Rh2O3(II) / HSE12 / theoretical lowest direct band-gap energy E_dir 3.207 eV [experiment: Rh2O3 (III, Pbca): band gap = 1.2 eV]
In3Al2P5 in Cm, no. 8, (010) face, 4.0-Å-thick slab / hybrid DFT (HSE06) / theoretical lowest direct band-gap energy E_dir 2.855 eV [experiment: In3Al2P5 (alloy, P63mc): band gap = 2.23 eV (nanostructure, 300 K, photoluminescence)]
In2PSb in Cm, no. 8 / hybrid DFT (HSE06) / theoretical lowest direct band-gap energy E_dir 0.457 eV / directional harmonic mean hole mass ⟨1/m_h*⟩⁻¹ 0.092 m0
TiSnS4 in Imma, no. 74, (110) face, 10.0-Å-thick slab / hybrid DFT (HSE06) / theoretical lowest direct band-gap energy E_dir 1.733 eV
ScPS4 in P-1, sheet, 2 layers / HISS / theoretical lowest direct band-gap energy E_dir 3.550 eV / directional harmonic mean hole mass ⟨1/m_h*⟩⁻¹ 1.414 m0
CsRb4Br5 in I4/mmm, no. 139, (100) face, 9.8-Å-thick slab / hybrid DFT (HSE06) / theoretical lowest direct band-gap energy E_dir 4.794 eV
SrPbSe2 in P4/mmm, no. 123, (110) face, 18.4-Å-thick slab / DFT-PBEsol / theoretical lowest direct band-gap energy E_dir 1.094 eV
PbCdOCl2 in P2_1/c, no. 14, (010) face, 12.1-Å-thick slab / HSEsol / theoretical lowest direct band-gap energy E_dir 4.484 eV
CoAsTe in P2_13, no. 198, (001) face, 8.9-Å-thick slab / HISS / theoretical lowest direct band-gap energy E_dir 1.364 eV
RaSr2F6 in I4/mmm, no. 139, (100) face, 8.4-Å-thick slab / HSE12 / theoretical lowest direct band-gap energy E_dir 7.623 eV
Pt4S3Se5 in Pm, no. 6, 2D form, 1-layer-thick film / HSE06+D3 / theoretical lowest direct band-gap energy E_dir 2.104 eV
K2NaNbSe4, (100) surface slab, thickness ≈ 12 Å, indices referred to the ordered cell / hybrid DFT (HSE06) / theoretical lowest direct band-gap energy E_dir 2.454 eV
Sb6STe8 in Cm, sheet, 2 layers / HSE06+D3 / theoretical lowest direct band-gap energy E_dir 0.804 eV
CdSnGe2O6 in C2/c, no. 15, (001) face, 7.9-Å-thick slab / SG4 / theoretical lowest direct band-gap energy E_dir 1.499 eV
HfSn3S5Se3 in Pm, sheet, 1 layer / HSE06+D3 / theoretical lowest direct band-gap energy E_dir 1.706 eV
Ca4PBr5 in C2/m, no. 12, (010) face, 4.2-Å-thick slab / DFT (r2SCAN) / theoretical lowest direct band-gap energy E_dir 2.240 eV
RaAg2SnSe4 in I222, no. 23, (100) face, 10.5-Å-thick slab / hybrid DFT (HSE06) (remark: doubtful: the cells may differ in a second way, such as a distortion that only some of them made, so their differences needn't come from the stated change) / theoretical lowest direct band-gap energy E_dir 1.585 eV
Ga2Al2PSb3 in Cm, no. 8 / hybrid DFT (HSE06) / theoretical lowest direct band-gap energy E_dir 1.083 eV
BaCaAsF, (101) surface slab, ~8 Å thick, indexed on the ordered crystal's axes, outermost Ca replaced by Zn / sX-LDA / theoretical lowest direct band-gap energy E_dir 1.453 eV
Rb2AuCuTe2 in C2/m, no. 12, (010) face, 8.1-Å-thick slab / hybrid DFT (HSE06) / theoretical lowest direct band-gap energy E_dir 0.829 eV
BeCd3S4 in I-42m, no. 121, (100) face, 5.6-Å-thick slab / hybrid DFT (HSE06) / theoretical lowest direct band-gap energy E_dir 1.345 eV
Ca5S4Se in C2/m, no. 12 / hybrid DFT (HSE06) / theoretical lowest direct band-gap energy E_dir 3.747 eV
RbAuSeS2 in C2/c, no. 15, (100) face, 12.1-Å-thick slab / sX-LDA (remark: doubtful: the cells may differ in a second way, such as a distortion that only some of them made, so their differences needn't come from the stated change) / theoretical lowest direct band-gap energy E_dir 2.215 eV
Ca2TeCl2 in P-3m1, no. 164, (11-20) face, 9.0-Å-thick slab / HSE03 / theoretical lowest direct band-gap energy E_dir 3.197 eV
InAlAs2 in P3m1, no. 156 / hybrid DFT (HSE06) / theoretical lowest direct band-gap energy E_dir 1.373 eV
Cd2ZnWO6 in P21/c / hybrid DFT (HSE06) / theoretical lowest direct band-gap energy E_dir 4.037 eV
MgCdHgS3 in Imm2, no. 44, (010) face, 10.3-Å-thick slab / DFT (r2SCAN) / theoretical lowest direct band-gap energy E_dir 1.794 eV
AlBP2 in Pmn2_1, no. 31, (100) face, 8.6-Å-thick slab / r²SCAN+D3(BJ) / theoretical lowest direct band-gap energy E_dir 1.991 eV
Mg2Zn2S3Te in Cm, no. 8, (010) face, 6.0-Å-thick slab / HSE12 / theoretical lowest direct band-gap energy E_dir 3.656 eV
MoSi3C4 in Cm, no. 8, (010) face, 4.6-Å-thick slab / HISS (remark: doubtful) / theoretical lowest direct band-gap energy E_dir 0.612 eV
ScSbSeTe2 in C2/m, no. 12, 2D form, layer count 2 / HISS+SOC / theoretical lowest direct band-gap energy E_dir 1.710 eV
4H-AgI, 2D form, layer count 4 / HISS / theoretical lowest direct band-gap energy E_dir 3.136 eV [experiment: bulk AgI (wurtzite, P63mc): band gap = 2.8 eV (300 K)]